With DFT (PBE), we obtain for Pd3Ni3GeSi2 in P-6, #174 (under biaxial strain of +1% in the (0001) plane) an average DOS within approximately ±0.2 eV of the Fermi level of 0.265 states/eV per atom, a strain energy Es of 0.703 meV per atom and an average in-plane stress (tensile positive) of 1.248 GPa. Calculations on VFeO3 in R3 (on the lattice of CrFeO3) with DFT (PBE) yield a calculated energy band gap of 0.00 eV. Calculations on indium vanadate in Cmmm, #65 with DFT (PBE) yield a conduction-band effective mass of 0.81 m0. Calculations on calcium nitride fluoride in P-3m1, #164 with DFT (PBEsol) (remark: doubtful) yield an orientationally averaged effective hole mass (harmonic average) of 1.254 m0. Calculations on Ba2ZrPbO6 in P4/mmm, #123 with SevenNet-l3i5+D3(BJ) (machine-learned potential) (remark: without LO-TO splitting) yield a highest-frequency Γ mode without LO–TO splitting of 663 cm⁻¹. With DFT-LDA, we obtain for BAlN2 in P-4m2, #115 (under biaxial strain of -1.5% in the (001) plane) (remark: doubtful) a conduction-band effective mass of 0.49 m0. With DFT (PBE), we obtain for K2TaNbO6 in R3m a formation energy per atom of -2.62 eV/atom. Calculations on NiAs-type titanium arsenide (biaxially strained by +1.6% in the (0001) plane, cell otherwise fixed) with PET-MAD-S 1.6 (machine-learned potential) yield a lowest zone-centre optic mode frequency (negative when imaginary) of 181.8 cm⁻¹. Calculations on SnPt2Te6 in P-3m1, #164 (-2.4% uniaxial strain parallel to [0001]) with optB88-vdW yield an average DOS within approximately ±0.2 eV of the Fermi level of 0.479 states/eV per atom, a strain energy Es of 1.807 meV per atom and a σ_uniaxial (tensile > 0) of -0.874 GPa. Experimentally, RbBe2BO3F2 (R32) has a volume of 12.53 Å³/atom (293 K, diffraction). Calculations on RbBe2BO3F2 in R32, #155 with DFT (PBE) yield a V/N of 13.2 Å3/atom. With DFT (r2SCAN), we obtain for GaAlP2 in Pmc2_1, #26 a V/N of 20.4 Å3/atom. With PET-OMat-S (machine-learned potential), we obtain for Fe2Ni in P-3m1, #164 a V/N of 11.5 Å3/atom. Calculations on Pb2TiSnO6 in P4/mmm, #123 (under 10 GPa pressure) with DFT (PBE) yield a ΔV/V0 of -5.420 %. With MS2, we obtain for Au6CdZrSe6 in R3, #146 a calculated smallest direct gap of 0.810 eV. Calculations on Li2InGa in P6_3/mmc, #194 (under 2 GPa pressure) with DFT (PBE) yield an average DOS within approximately ±0.2 eV of the Fermi level of 0.097 states/eV per atom. Calculations on Al2SeS in R3m, #160 with PBE+D3(BJ) yield a V/N of 22.9 Å3/atom. Calculations on ZnMnSeS in P3m1 (+0.8% biaxial strain in the (0001) plane) with MACE-MPA-0 (machine-learned potential) yield a strain energy Es of 0.709 meV per atom and an average in-plane stress (tensile positive) of 0.613 GPa. As measured, ZrO2 (monoclinic, P21/c) has a formation enthalpy of -263.1 kcal/mol (298 K). Calculations on anatase-type zirconium dioxide in I4_1/amd, #141 with DFT (PBE) yield a formation energy per atom of -3.45 eV/atom. With MACE-MPA-0 (machine-learned potential), we obtain for Hf2NTe in Pmm2, #25 (remark: doubtful: it relaxed to a cell whose proportions differ from the given one's by over 8%) a V/N of 17.8 Å3/atom. With PET-MAD-S 1.6+D3(BJ) (machine-learned potential), we obtain for Al5P3Sb2 in R3m, #160 an elastic stiffness coefficient c44 of 34.43 GPa, a Poisson's ratio (Hill) of 0.270, an empirical-model Hv of 5.609 GPa, a vL (polycrystal) of 5.946 km/s, a speed of sound (shear waves, polycrystal) of 3.340 km/s and a ΘD (elastic) of 386.3 K. With DFT-LDA, we obtain for Ag2CuSn in P2_1/m, #11 (under biaxial strain of +3% in the (100) plane) a V/N of 16.6 Å3/atom. With DFT (PBEsol), we obtain for WSiC2 in P-4m2, #115 an average DOS within approximately ±0.2 eV of the Fermi level of 0.683 states/eV per atom and an average Fermi velocity of 3.989 10⁵ m/s. With DFT (r2SCAN), we obtain for Ga3AlAs3Sb in Cm, #8 (+0.8% uniaxial strain parallel to [001]) a maximum distance from As to its first-shell neighbors of 2.508 Å and a ⟨ε⊥⟩ of -0.176 %. Calculations on In2Bi2Te3 in R-3m, #166 (lattice fixed to that of Al2Bi2Te3) with PBE+D3(BJ) yield a ⟨dNN⟩ of 2.957 Å and a mean In-site bond distance (CN = 6) of 2.959 Å. With DFT (PBEsol), we obtain for PtSTe in Cm, #8 (+3% uniaxial strain parallel to [010]) an average DOS within approximately ±0.4 eV of the Fermi level of 0.307 states/eV per atom, a strain energy Es of 6.882 meV per atom and a σ_uniaxial (tensile > 0) of 3.437 GPa. With SevenNet-l3i5 (machine-learned potential), we obtain for SbGaN2 in P-4m2, #115 a V/N of 14.7 Å3/atom. Calculations on PbSnBr6 in P312, #149 with DFT-LDA yield a formation energy per atom of -1.02 eV/atom. With DFT (PBE), we obtain for Y2Co11Ni6 in R-3m, #166 a net spin moment of 1.01 Bohr magnetons per atom. With DFT (PBEsol), we obtain for a 2D sheet of platinum ditelluride (under an in-plane biaxial strain of +1%) a ⟨dNN⟩ of 2.682 Å, a distance between the outermost atomic planes of 2.714 Å, a shortest Pt–neighbor distance in the first coordination shell of 2.682 Å and a maximum distance from Pt to its first-shell neighbors of 2.682 Å. Calculations on LaLuNb2O8 in C2, #5 with MACE-MPA-0+D3(BJ) (machine-learned potential) yield a lowest zone-centre optic mode frequency (negative when imaginary) of 103.2 cm⁻¹. With SevenNet-0 (machine-learned potential), we obtain for Zn4InAlO7 in P6_3/mmc, #194 a bulk modulus K of 148 GPa. Calculations on Na3Li2F5 in R-3m, #166 (+1.5% uniaxial strain parallel to [0001]) with PET-MAD-S 1.6 (machine-learned potential) yield a V/N of 10.6 Å3/atom.